crystal; space group; case; theory; result; observed
HgTe; P3221; (0001)-plane biaxial strain: -2%; r²SCAN; lowest optical phonon at the zone centre (negative if imaginary) 20.31 cm⁻¹; -
Mn3Sn; P63/mmc; FM state; RPBE; "density of states within about 0.2 eV of the Fermi level 0.869 states/eV per atom; spin polarisation near the Fermi level -5.18 %; largest spin moment on one atom 1.756 μB"; Mn3Sn (P63/mmc): ordered moment = 3 μB (for Mn, by neutron diffraction)
LaScFe4; F-43m; uniaxial strain ∥ [001]: +1%; PET-OMat-S (machine-learned potential); volume 16 Å³ per atom; -
Te; Pm-3m; (110)-plane biaxial strain: +1.5%; PBEsol; "density 6.720 g/cm³; mean distance to the nearest neighbour 3.141 Å; shortest distance from Te to its first shell of neighbours 3.141 Å; longest distance from Te to its first shell of neighbours 3.199 Å; strain normal to the (110) plane -2.205 %"; unstrained Te (hexagonal (trigonal symmetry), P3121): density = 6.24 g/cm³ (298 K)